Calculated properties

Within DFT-PBEsol, Mg2CdZnO4 (space group R-3m) is found to have a static dielectric constant ε0 of 16.3.

Within DFT (r2SCAN), A15 V3Si (space group Pm-3n) (on the lattice of V3Ge) (remark: doubtful: the average over energy may be far from the value at the Fermi level itself, and can even change the other way) is found to have a DOS near EF (about ±0.2 eV) of 1.463 states/eV per atom.

SrAl2TiO6 (space group P-3m1) was studied in DFT-PBE, where its cell volume per atom equals 11.6 Å³/atom.

Within DFT (LDA), cubic barium chloride (under uniaxial strain of -0.75% in the [001] direction) (remark: doubtful) is found to have a CBM effective mass of 0.84 m_0.

InGaAsSb (space group P3m1) (1.5 GPa) was studied in DFT-PBEsol, where its cell volume per atom equals 27.6 Å³/atom.

Within PET-OMat-S+D3(BJ) (machine-learned potential), mullite-type Bi2Al4O9 (+4.5% shear deformation between [001] and [010]) is found to have a strain energy of 6.242 meV per atom and a shear stress of 3.739 GPa.

HfNbC2 (space group P4/mmm) (biaxial ε∥ = +1.6%, (100) plane) was studied in PET-MAD-S 1.6 (machine-learned potential), where its strain energy equals 9.986 meV per atom and its average in-plane stress (tensile positive) equals 8.264 GPa.

Within DFT-PBE, cubic zirconia is found to have a unit-cell parameter a of 5.118 angstrom, a density of 6.104 g/cm^3, a mean nearest-neighbour (NN) spacing of 2.216 angstrom, a shortest Zr–X distance (X in the first shell) of 2.216 angstrom and a distance from Zr to its farthest first-shell neighbor of 2.216 angstrom. Experiment gives it a = 5.11 Å (cubic) and a density of 6.09 g/cm³ (cubic, theoretical (fully dense)).

Within DFT-PBE, wurtzite ZnS (space group P63mc) is found to have a cell volume per atom of 20.3 Å³/atom. As measured, ZnS (P63mc) has a volume of 19.81 Å³/atom (diffraction).

Within DFT-PBE, a two-dimensional crystal of CrSBr (chromium sulfide bromide) (uniaxial ΔL/L0 = -1.2% along the in-plane direction orthogonal to a shortest lattice vector) is found to have a net magnetization of 1.00 μB/atom.

Ga2TeSe (space group Pbcm) was studied in DFT-PBE, where its E − E(Fmmm ordering) equals -3.732 meV per atom.

La2O3 (lanthanum oxide) (space group P-3m1) was studied in PET-MAD-S 1.6 (machine-learned potential) (remark: without LO-TO splitting), where its ω_max(Γ) equals 444 1/cm. Experimentally, it has a highest zone-centre phonon of 408 cm⁻¹ (single crystal, Raman spectroscopy).

Within DFT-PBEsol, AgSn (space group P-6m2) is found to have a cell volume per atom of 21.4 Å³/atom.

Within r²SCAN+rVV10, MnFeCo3Pt3 (space group Pmmm) (remark: doubtful: it includes the strain energy of another functional's geometry) is found to have an E_f of -0.16 eV/atom.

Within MS2, InB3N3As (space group Pmm2) (remark: doubtful) is found to have a CBM effective mass of 0.63 m_0.

Within PET-OMat-S (machine-learned potential), WMo (space group Cmmm) (biaxial ε∥ = +2%, (100) plane) (remark: without LO-TO splitting) is found to have an ω_max(Γ) of 218 1/cm.

Within GW (G0W0 from PBE), GaAl2As3 (space group P3m1) (biaxial ε∥ = +1%, (0001) plane) is found to have a calculated minimum direct energy gap of 1.659 eV.

Within DFT-PBEsol, Cd2SeTe (space group P-4m2) (biaxial ε∥ = +1%, (001) plane) is found to have a cell volume per atom of 31.3 Å³/atom.

Cd4S3Se (space group P3m1) (8 GPa) was studied in DFT-PBE (remark: without LO-TO splitting), where its ω_max(Γ) equals 326 1/cm.

Within DFT-PBE, TaPdGe (space group P4/nmm) (on the lattice of VPdGe) is found to have a DOS near EF (about ±0.2 eV) of 0.579 states/eV per atom.

ZrSiO4 (space group Imm2) was studied in rigid-ion Morse (force field), where its cell volume per atom equals 25.1 Å³/atom. In the lab, ZrSiO4 (I41/amd) shows a volume of 10.94 Å³/atom (diffraction).

cubic perovskite lead hafnate was studied in DFT (r2SCAN), where its cell volume per atom equals 14.1 Å³/atom. When PbHfO3 (Pbam) is measured, the volume is 13.97 Å³/atom (diffraction).

Within DFT (LDA), GeSiC2 (space group P-6m2) is found to have a calculated minimum direct energy gap of 1.566 eV.

Mo3Mn3IrPt (space group Pm) (biaxial ε∥ = +4.5%, (001) plane) was studied in DFT (LDA), where its distance from Mo to its farthest first-shell neighbor equals 3.073 angstrom and its out-of-plane strain ε⊥ for the (001) orientation equals -3.563 %.